Computed values

Calculations on Pt2Pb7Sn [Cm] (biaxially strained by +1% in the (001) plane, cell otherwise fixed) with PBEsol yield an E(ε) − E(0) of 2.211 meV atom⁻¹ and a direction-averaged in-plane stress σip (positive for tension) of 1.329 GPa.
Calculations on NaBiO2 [C2/c] (-1.5% uniaxial strain along [001]) with HSE06@PBE yield a calculated smallest direct gap of 2.029 eV.
Calculations on ZnSnO2 [P4mm] with PBEsol+D3(BJ) yield a formation energy from the elements of -1.18 eV per atom.
Calculations on LaVO3 [Pm-3m] with LDA yield a magnetic moment of 0.11 μ_B/atom.
With HSEsol, we obtain for MgCd2CoO4 [Cm] (uniaxially strained by -1.5% along [001]) a largest local spin magnetic moment μ_spin of 2.437 Bohr magnetons.
As measured, Ir (Fm-3m) has a C44 of 270 GPa (0 K), a Poisson's ratio of 0.26, a longitudinal speed of sound of 5380 m/s (fcc, 293 K), a transverse speed of sound of 3.29 km/s (polycrystal) and a Debye temperature of 420 K (calorimetric, limit T to 0 K). Calculations on fcc Ir [Fm-3m] with SCAN yield a C44 of 300.8 GPa, a ν (Hill average) of 0.227, a polycrystalline longitudinal sound velocity of 5.716 km/s, a polycrystalline shear wave velocity of 3.395 km/s and an elastic-constant Debye temperature TD of 469.0 K.
With PBE+U, we obtain for In2FeNiO6 [C2/c] an a-axis lattice constant of 9.500 angstrom, a b of 5.410 angstrom, a c-axis length of 9.660 angstrom and a β (conventional cell) of 114.4 °.
Calculations on Mg3SnO [Pm-3m] with PBE yield a formation energy from the elements of -1.03 eV per atom.
Calculations on GeSi6 [R3m] (-1% biaxial strain in the (0001) plane) with Tersoff (force field) yield a volume per atom of 20.1 Å³ per atom.
Calculations on Mg4TiSiO8 [F-43m] with PBEsol yield a harmonic average of the effective mass of holes over crystal directions of 2.185 m0, a polycrystalline shear modulus in the Voigt-Reuss-Hill approximation of 92.73 GPa, a Hill-averaged Young's modulus of 234.8 GPa, a C11 of 276.2 GPa and a C12 of 112.9 GPa.
With PBEsol, we obtain for TaNbN2 [P-6m2] (-2% biaxial strain in the (0001) plane) a calculated band gap of 0.00 eV.
With PBEsol, we obtain for Pb2ZrTiO6 [I4mm] ((001) biaxial strain, ε = -0.8%) (remark: doubtful) a conduction-band effective mass of 0.82 m0.